Simulation summary

formula; symmetry; case; theory; remark; result; experimental value
cubic InMgNb6; Pm-3, No. 200; m/n superlattice, m = 1, n = 1; PBEsol; -; "crystal density 8.050 g/cm^3; mean nearest-neighbor separation 2.664 angstrom; cell parameter a 5.238 angstrom; average bond length from Mg to its 12 closest atoms 2.918 angstrom; average bond length from In to its 12 closest atoms 2.938 angstrom"; -
orthorhombic Ga2InN3; Imm2, No. 44; -; PET-MAD-S 1.6 (machine-learned potential); -; ΔHf -0.46 eV per atom; -
TaTiCo4Al2; P4/mmm; 1 + 1 superlattice; PBE; doubtful; magnetic moment 0.00 μ_B/atom; -
hexagonal MnO3Sr; P6_3/mmc, No. 194; -; r2SCAN; -; "crystal density 5.085 g/cm^3; mean nearest-neighbor separation 2.063 angstrom; cell parameter a 5.451 angstrom; cell length c 4.837 angstrom; average bond length from Sr to its 12 closest atoms 2.838 angstrom"; -
HfZrTi2N2; P21; 2 + 2 superlattice; PBE; -; "average bond length from Zr to its 3 closest atoms 2.255 angstrom; average bond length from Hf to its 3 closest atoms 2.239 angstrom"; -
SSeTi; -; two-dimensional crystal; PET-OMat-S (machine-learned potential); doubtful: it includes the strain energy of another functional's geometry; ΔHf -1.21 eV per atom; -
trigonal Al2In2NPSb2; P3m1, No. 156; m/n superlattice, m = 1, n = 1; r2SCAN; -; calculated band gap 0.00 eV; -
GeBi2SeTe3; -; sheet, two layers, turned 180°, Se over a deeper Te; r²SCAN+rVV10; doubtful: it includes the strain energy of another functional's geometry; binding energy per unit area between the two layers 0.260 J m-2; -
SnZnSe2; -; sheet; PBE+D3(BJ); -; ΔHf -0.33 eV per atom; -
ScInAlN3; Cm; -; PBEsol0; -; calculated band gap 3.54 eV; -
TaWS4; P-6m2; -; rev-vdW-DF2; -; ΔHf -1.07 eV per atom; -
rhombohedral ordered TiNiSi0.5Ge0.5; R3m, No. 160; m/n superlattice, m = 2, n = 2; PBE; -; ΔHf -0.70 eV per atom; -
GaSeTeTl; -; two-dimensional crystal; LDA; doubtful: it includes the strain energy of another functional's geometry; ΔHf -0.14 eV per atom; -
PtSe2; -; sheet, two layers, parallel, Se over Se; PET-OMat-S+D3(BJ) (machine-learned potential); -; binding energy per unit area between the two layers 0.320 J m-2; -
full-Heusler Co2SnV; -; -; rSCAN; doubtful; "N(E) within ~0.4 eV of EF 0.612 states/eV per atom; near-EF spin polarization 97.70 %"; -
orthorhombic Nb2Re; Fmmm, No. 69; -; MACE-MPA-0 (machine-learned potential); -; K0 266 GPa; -
Br2Cd; -; two-dimensional crystal, two stacked monolayers, same orientation, bromine above deeper-lying bromine; r²SCAN+D3(BJ); -; VBM depth below vacuum 7.58 eV; -
tetragonal Li2NbO7SrTa; I4mm, No. 107; m/n superlattice, m = 1, n = 1; HSE06@PBE; -; calculated band gap 3.57 eV; -
Bi2Te3; -; two-dimensional crystal, two monolayers stacked with a 180° twist, tellurium above tellurium; r²SCAN+D3(BJ); -; VBM depth below vacuum 5.31 eV; -
MoTe2; -; two-dimensional crystal, bilayer, parallel stacking, Te over Te; HSE06@PBE; doubtful: the step to a band edge, which was taken from another method's bands, may not hold here; electron affinity 3.45 eV; -
hexagonal CoFe; P-6m2, No. 187; -; MEAM (force field); -; cell volume per atom 11.4 Å³/atom; CoFe (Pm-3m): volume = 11.66 Å³/atom (diffraction)
monoclinic ordered Mo0.5W0.5O3; P2_1/m, No. 11; m/n superlattice, m = 2, n = 2; r2SCAN; -; "crystal density 5.554 g/cm^3; mean nearest-neighbor separation 1.805 angstrom; cell parameter a 4.036 angstrom; unit-cell edge length b 5.277 angstrom; cell length c 10.55 angstrom; interaxial angle β in the conventional cell 90.01 °"; -
monoclinic ordered In0.5Al0.25Ga0.25P0.5As0.5; Pm, No. 6; m/n superlattice, m = 3, n = 3; PBE; -; "average bond length from Ga to its 4 closest atoms 2.487 angstrom; average bond length from Al to its 4 closest atoms 2.474 angstrom"; -
S2Zr; -; two-dimensional crystal, two stacked monolayers, same orientation, sulfur above deeper-lying sulfur; PBE+D3(BJ); -; binding energy per unit area between the two layers 0.386 J m-2; -